First-principles data

Within r2SCAN+rVV10, 1T-tantalum(IV) sulfide is found to have an a-axis lattice constant of 3.366 Å and a c-axis length of 5.950 Å. In experiments on it, a = 3.36, c = 5.9 Å (1T, 298 K, powder X-ray diffraction).
Within N12, a neutral Sc vacancy defect in CuScY (I4mm) (27-atom supercell) is found to have a density of states within about 0.4 eV of the Fermi energy of 1.194 states/eV per atom.
CaCoGa4 (Cmcm) was studied in WC, where its density of states within about 0.4 eV of the Fermi energy equals 0.516 states/eV per atom.
Within GGA-PBEsol, FeGeMn (Pnma) is found to have an a-axis lattice constant of 6.376 Å, a lattice parameter b of 3.181 Å and a c-axis length of 7.495 Å.
Within GGA-PBEsol, GeSbV(100) surface (P4/nmm) (7.2 Å thin film) is found to have an E_surf of 1.5 J/m^2.
Within GGA-PBEsol, a neutral F vacancy defect in AgF6Re (R-3) (32-atom supercell) is found to have a density of states within about 0.4 eV of the Fermi energy of 0.442 states/eV per atom, a spin polarization ratio near the Fermi energy of 99.50 %, a total spin magnetic moment of the cell of 9 μ_B and a maximum site-projected spin moment of 1.305 μ_B.
Within rVV10, Zr substituting for Nb (site 2 of 2) in MnNb2S4Se2 (P3m1) (1 in 8) (remark: not the ground state) is found to have a density of states within about 0.4 eV of the Fermi energy of 0.596 states/eV per atom, a spin polarization ratio near the Fermi energy of -8.62 %, a total spin magnetic moment of the cell of 14.31 μ_B and a maximum site-projected spin moment of 2.795 μ_B.
Within GGA-PBEsol, Pb4Se5Sn(100) surface (Immm) (4.3 Å thin film) is found to have a CBM depth below vacuum of 3.3 eV.
Within GGA-PBEsol, Hg at the Zn position (next to 1 Rh, 9 Ti and 4 Zn) in RhTi3Zn2 (P4mm) (substitution level 1/8) is found to have a density of states within about 0.4 eV of the Fermi energy of 0.810 states/eV per atom.
Within HSE06, Nb2Si2W (P4/mbm) is found to have a calculated electronic band gap of 0.0 eV.
Y at the Hf position in ordered Hf0.5Zr0.5Zn2 (F-43m) (substitution level 1/4) was studied in r²SCAN, where its a-axis lattice constant equals 7.354 Å, its mean dopant-site bond length (CN = 16) equals 3.120 Å and its lattice volume change on a per-atom basis equals 1.709 %.
A (10-10) thin film of C2MoV (thickness ≈ 10 Å) was studied in r²SCAN, where its E_vac − EF equals 4.5 eV.
Within HSE12s, the (001) surface of BaSr2Pd (Cmcm) (5.2 Å film) is found to have a density of states within about 0.2 eV of the Fermi energy of 0.765 states/eV per atom.
Zr at the vanadium position in Cr3IrV4 (P4/mmm) (substitution level 1/16) was studied in OFR2 (remark: doubtful: it includes the strain energy of another functional's geometry), where its substitution energy E_sub equals 1.3 eV.
Within GGA-PBEsol, the (110) surface of Cs3Au2Br (P4/mmm) (8.9 Å film) is found to have an E_vac − E_VBM of 4.1 eV.
Within GGA-PBEsol, CoCrMn2(110) surface (P4/mmm) (6.0 Å thin film) (remark: doubtful) is found to have a mean NN distance of 2.410 Å, a vertical distance between the film's topmost and bottommost nuclei of 4.022 Å and a min. internuclear distance of 2.373 Å.
double perovskite Ca2FeMoO6(010) surface (8.3 Å thin film) was studied in r²SCAN (remark: doubtful), where its E_vac − EF equals 4.2 eV.
Within HSEsol, the (10-10) surface of ScOsGe (P-62m) (6.0 Å film) (remark: doubtful: it includes the strain energy of another functional's geometry) is found to have an E_surf of 2.6 J/m^2.
Within rev-vdW-DF2, MgO6Si2Sn (R3) (remark: doubtful) is found to have an average electron effective mass of 1.53 mₑ.
Within GGA-PBEsol, Hf3Mn4Ta(110) surface (P4/mmm) (4.4 Å thin film) is found to have a total magnetic moment per atom of 0.8 Bohr magnetons per atom.
Within GGA-PBEsol, Bi substituting for Sb (next to 2 Au and 3 Se) in AuSb3Se3 (P21/m) (1 in 12) is found to have a substitution energy E_sub of 0.0 eV.
Within HSE06, PbS6SnSr4 (C2) (remark: doubtful: it includes the strain energy of another functional's geometry) is found to have a mixing enthalpy with respect to C2/c Sr2SnS3 and C2/c Sr2PbS3 of 0.098 meV atom⁻¹.
Within HSE06, FePt2Zr5(100) surface (Pbam) (7.2 Å thin film) (remark: doubtful: it includes the strain energy of another functional's geometry) is found to have an E_surf of 1.5 J/m^2.
NbNi2Sn (Fm-3m) was studied in r2SCAN+rVV10, where its mean atomic volume equals 14 Å3/atom. As measured, it has a volume of 14.74 Å³/atom (diffraction).
Within DD-r2SCANH, Sc at the Ti position (site 2 of 2) in barium titanium oxide (C2221) (substitution level 1/6) is found to have a calculated highest occupied to lowest unoccupied eigenvalue gap of 1.971 eV, a total spin magnetic moment of the cell of 1 μ_B and a maximum site-projected spin moment of 0.447 μ_B.
Within r²SCAN, Mg2TiAu3 (P4/mmm) is found to have a mean atomic volume of 17 Å3/atom.
LiLuS2 (R-3m) was studied in B3PW91, where its calculated widest gap in the density of states around EF equals 3.383 eV and its calculated highest occupied to lowest unoccupied eigenvalue gap equals 3.383 eV.
Within GGA-PBEsol, CuRh5 (C2/m) is found to have a frequency of the lowest Γ-point optical mode (negative values denote imaginary frequencies) of 138.6 cm-1.
A 2D sheet of HfNb2Se6 (C2/m) (1-layer slab) was studied in rVV10, where its density of states within about 0.2 eV of the Fermi energy equals 0.640 states/eV per atom.
Cl at the O position (next to 1 Nb) in Mg3Nb2O8 (C2/m) (substitution level 1/16) was studied in GGA-PBEsol, where its a-axis lattice constant equals 10.37 Å, its lattice parameter b equals 6.125 Å, its c-axis length equals 5.211 Å, its mean dopant–nearest-neighbour distance equals 2.346 Å and its lattice volume change on a per-atom basis equals 1.077 %.
Within LDA+U, GeI6Mn2 (P-31m) (remark: not the ground state) is found to have a hole effective mass (harmonic mean over directions) of 1.515 mₑ and a maximum site-projected spin moment of 4.540 μ_B.
Within RS-DDH, a neutral O vacancy (next to 2 Mn and 1 Pd) in MnPdO4 (C2/m) (36-atom cell) (remark: not the ground state) is found to have a calculated widest gap in the density of states around EF of 1.310 eV, a calculated highest occupied to lowest unoccupied eigenvalue gap of 1.310 eV, a total spin magnetic moment of the cell of 18 μ_B and a maximum site-projected spin moment of 2.881 μ_B.